{"compound": "Sc3Ru2Zn", "space_group": "P4/mmm, No. 123", "method": "r2SCAN meta-GGA", "E_form [eV per atom]": -0.57}
{"compound": "BeGeAsP", "space_group": "Cc, No. 9", "method": "r2SCAN+rVV10", "E_form [eV per atom]": -0.29}
{"compound": "rock-salt TiN", "space_group": "Fm-3m", "method": "r2SCAN+rVV10", "E_form [eV per atom]": -2.03, "experiment": "formation enthalpy -338 kJ/mol, or -1.75 eV/atom (cubic, 298 K)"}
{"compound": "Tl3BSe3", "space_group": "P21/m, No. 11", "method": "r2SCAN meta-GGA", "E_form [eV per atom]": -0.40}
{"compound": "Sr2Pt4As2P", "space_group": "I-4m2, No. 119", "method": "r2SCAN meta-GGA", "E_form [eV per atom]": -0.97}
{"compound": "W3Si4", "space_group": "I4/mmm, No. 139", "method": "DFT-LDA", "E_form [eV per atom]": -0.39}
{"compound": "LaRuSi3", "space_group": "I4mm, No. 107", "method": "r2SCAN meta-GGA", "E_form [eV per atom]": -0.73}
{"compound": "TbCd3", "space_group": "P63/mmc, No. 194", "method": "r2SCAN meta-GGA", "E_form [eV per atom]": -0.34}
{"compound": "WMoO6", "space_group": "Amm2", "method": "HSE06 hybrid DFT", "E_form [eV per atom]": -2.00}
{"compound": "ordered InTe0.5Se0.5", "space_group": "P-6m2, No. 187", "method": "r2SCAN+rVV10", "E_form [eV per atom]": -0.53}
{"compound": "Bi2Sn3Se6", "space_group": "R-3m, No. 166", "method": "r2SCAN+rVV10", "E_form [eV per atom]": -0.44}
{"compound": "Cs10AsPS8Cl4", "space_group": "Imm2, No. 44", "method": "HSEsol", "E_form [eV per atom]": -1.38}
{"compound": "Cu4Al7GeO16", "space_group": "P2/m, No. 10", "method": "r2SCAN+U", "E_form [eV per atom]": -2.48}
{"compound": "Ti3ON", "space_group": "R3c, No. 161", "method": "DFT-LDA", "E_form [eV per atom]": -2.14}
{"compound": "BaZn2P2", "space_group": "P-3m1, No. 164", "method": "r2SCAN meta-GGA", "E_form [eV per atom]": -0.80}
{"compound": "LaO(O2)", "space_group": "Cmcm", "method": "r2SCAN meta-GGA", "E_form [eV per atom]": -2.30}
{"compound": "Ca7TiN6", "space_group": "Ibam", "method": "r2SCAN meta-GGA", "E_form [eV per atom]": -1.18}
{"compound": "Cr47GeC48", "space_group": "P-62m, No. 189", "system": "spin-paired calculation", "method": "r2SCAN meta-GGA", "E_form [eV per atom]": 0.13}
{"compound": "NdPdP", "space_group": "P63/mmc, No. 194", "method": "r2SCAN meta-GGA", "E_form [eV per atom]": -1.39}
{"compound": "Tl3LaO6", "space_group": "P21/m, No. 11", "method": "r2SCAN meta-GGA", "E_form [eV per atom]": -1.49}
{"compound": "Li2Mn3F8", "space_group": "P-1, No. 2", "method": "r2SCAN+U", "E_form [eV per atom]": -3.00}
{"compound": "Li12AuPa3Se16", "space_group": "C2", "method": "r2SCANh", "E_form [eV per atom]": -1.34}
{"compound": "Mn3IrGe", "space_group": "P213, No. 198", "method": "r2SCAN meta-GGA", "E_form [eV per atom]": -0.34}
{"compound": "BaSi2O5", "space_group": "Pnma", "system": "no spin", "method": "r2SCAN meta-GGA", "E_form [eV per atom]": -3.17, "experiment": "BaSi2O5 (Pnma): formation enthalpy -2553 kJ/mol (298 K, calorimetry)"}